When monoclinic Li3Cr2O5 (space group Cm) is calculated with DFT-r2SCAN, the net magnetization is 0.5 μB/atom.
Experimentally, BPO4 (I-4) has a volume of 10.38 Å³/atom (diffraction). When cristobalite-type boron phosphate is calculated with AM05, the cell volume per atom is 11 Å^3/atom.
We ran DFT-PBE on orthorhombic BiSbSe3 (space group Pmc21) and found that its cell volume per atom is 30 Å^3/atom.
When Al5P2As3 (space group R3m) (+1% biaxial strain in the (0001) plane) is calculated with DFT-PBE, the lowest zone-centre optic mode frequency (negative when imaginary) is 55.13 cm⁻¹, the mean electronic dielectric constant ε_∞ is 9.012 and the orientationally averaged refractive index in the long-wavelength limit is 3.002.